Computed values

According to v2-sregTM, NbW2Mo3Co7 (#160) has a density of electronic states g(E) within roughly 0.4 eV on either side of the Fermi level of 1.197 states/eV per atom, an electron spin polarization in an energy window around EF of -10.48 % and a maximum local spin moment of 1.361 μB. At the DFT-PBEsol level, MgGa6Al (#123) (P = 2.5 GPa) shows a density of electronic states g(E) within roughly 0.2 eV on either side of the Fermi level of 0.366 states/eV per atom. According to r2SCAN+D3(BJ), C8H6N2O2Se4 (#2) (+1.6% equibiaxial strain in (100), other strain components zero) has a directional harmonic mean hole mass ⟨1/mh*⟩⁻¹ of 0.574 m₀, an E_strained − E_unstrained of 0.531 meV per atom and a half-trace of the in-plane stress tensor (compression negative) of 0.358 GPa. At the rVV10 level, C6Cl2N4S2 (#14) (P = 6 GPa) shows a me* of 1.21 m₀. At the DFT (LDA) level, V3Pd7 (#12) ((010)-layered antiferromagnetic order) (remark: doubtful: it includes the strain energy of another functional's geometry) shows an energy relative to the ferromagnetically initialized configuration of 13.70 meV per V atom. According to revM11, C7BrF4N (Pna21) (at 2 GPa) has a computed Eg^dir of 9.184 eV. At the vdW-DF-cx level, anatase (TiO2) (strained +2.25% in shear between [001] and [110]) shows a me* of 0.55 m₀. Measurements on unstrained TiO2 (anatase, I41/amd) find an electron mass of 1 m_e (single crystal). According to PET-OMat-S (machine-learned potential), SrY2S3 (#71) has a cell volume per atom of 22.9 A^3/atom. According to BLYP, RhSn2 (#140) (-2% isotropic strain within the (110) plane) has a density of electronic states g(E) within roughly 0.2 eV on either side of the Fermi level of 0.383 states/eV per atom. According to DFT-HSE06, PtLi8 (#139) has a density of electronic states g(E) within roughly 0.2 eV on either side of the Fermi level of 0.317 states/eV per atom. At the DFT-r2SCAN level, Nb4WCr3N4 (Amm2) (+1% uniaxial strain along [100], other dimensions held) shows a density of electronic states g(E) within roughly 0.4 eV on either side of the Fermi level of 0.357 states/eV per atom, an E_strained − E_unstrained of 2.064 meV per atom and a uniaxial tensile stress (negative in compression) of 5.625 GPa. According to SOGGA, KrF3 (#14) (P = 1.5 GPa) has a computed bandgap energy of 2.53 eV. At the DFT-HSE06 level, orthorhombic BeSiN2 (Pna21) shows a cell volume per atom of 8.3 A^3/atom. When it is measured, the volume is 8.36 Å³/atom (diffraction). According to SevenNet-0 (machine-learned potential), MnPt2Sb (I4/mmm) (remark: doubtful: it relaxed to a cell whose proportions differ from the given one's by over 8%; without LO-TO splitting) has a highest phonon wavenumber at q = 0 (without LO–TO splitting) of 118 cm⁻¹. At the TASK level, NaSnBi (#186) (keeping the NaSnSb lattice) shows a computed bandgap energy of 0.53 eV. At the DFT-r2SCAN level, Ga2PAs (#123) shows a computed bandgap energy of 0.00 eV. Experiment gives GaP0.5As0.5 (alloy, F-43m) a band gap of 2.05 eV. At the sX-LDA level, Li2RaPbSe4 (#121) shows a computed Eg^dir of 1.301 eV and a directional harmonic mean hole mass ⟨1/mh*⟩⁻¹ of 0.727 m₀. According to PBEsol+D3, Zn2Si2P3Bi (C2) has a directional harmonic mean hole mass ⟨1/mh*⟩⁻¹ of 0.199 m₀. According to DFT-PBEsol, Ca4MgTe5 (#166) (P = 6 GPa) has a directional harmonic mean hole mass ⟨1/mh*⟩⁻¹ of 0.302 m₀. At the DFT-r2SCAN level, Ti4FeAu3 (#123) (-0.75% isotropic strain within the (110) plane) shows a density of electronic states g(E) within roughly 0.2 eV on either side of the Fermi level of 1.055 states/eV per atom, an E_strained − E_unstrained of 1.393 meV per atom and a half-trace of the in-plane stress tensor (compression negative) of -1.527 GPa. At the DFT-r2SCAN level, V2PdAuS4 (#149) shows a density of electronic states g(E) within roughly 0.4 eV on either side of the Fermi level of 0.459 states/eV per atom and an energy relative to the P-3m1 ordering of 3.513 meV per atom. At the DFT-PBEsol level, pyrite-type PbO2 (#205) (uniaxial strain ε = +3% along [111]) shows a computed bandgap energy of 0.00 eV. Experiment gives unstrained PbO2 (β, P42/mnm) an optical gap of 1.7 eV. According to DFT-PBEsol, Sr2ZrIrO6 (#12) has a density of electronic states g(E) within roughly 0.2 eV on either side of the Fermi level of 0.498 states/eV per atom, a G_VRH of 50.24 GPa, a Young's modulus (Voigt–Reuss–Hill average) of 137.8 GPa, a maximum local spin moment of 0.321 μB, a ν (Hill average) of 0.372 and an aggregate compressional wave velocity VP of 5.863 km s⁻¹. According to HSE06+D3, LaZnGeI (#166) (+3.6% isotropic strain within the (0001) plane) has a cell volume per atom of 31.0 A^3/atom. At the DFT-PBEsol level, V4N3 (#166) shows a density of electronic states g(E) within roughly 0.2 eV on either side of the Fermi level of 0.650 states/eV per atom. According to PET-MAD-S 1.6 (machine-learned potential), CsRbH2 (#123) (+1.2% isotropic strain within the (110) plane) has an E_strained − E_unstrained of 0.781 meV per atom and a half-trace of the in-plane stress tensor (compression negative) of 0.396 GPa. According to r2SCAN+D3(BJ)+SOC, Sc4BiSe3 (I4/mmm) has a formation energy from the elements of -1.56 eV per atom. According to r2SCAN+rVV10, Li2MoS4 (#121) has a me* of 0.71 m₀. At the HSE12 level, Hf2AuAl (#139) shows a cell volume per atom of 18.6 A^3/atom. At the DFT-HSE06 level, CuInTe2 (R3m) (remark: doubtful: it includes the strain energy of another functional's geometry) shows a relative total energy (I-42d phase taken as zero) of 53.66 meV per atom. According to DFT-PBEsol, Sc2TiZnN (#123) (uniaxial strain ε = -4.5% along [001]) has a density of electronic states g(E) within roughly 0.2 eV on either side of the Fermi level of 0.677 states/eV per atom, an E_strained − E_unstrained of 30.23 meV per atom and a uniaxial tensile stress (negative in compression) of -14.03 GPa. According to rSCAN, MnCo2Pb (Fm-3m) has a density of electronic states g(E) within roughly 0.2 eV on either side of the Fermi level of 0.568 states/eV per atom, an avg. Fermi velocity vF of 4.290 10⁵ m/s, an electron spin polarization in an energy window around EF of -13.74 % and a maximum local spin moment of 3.555 μB.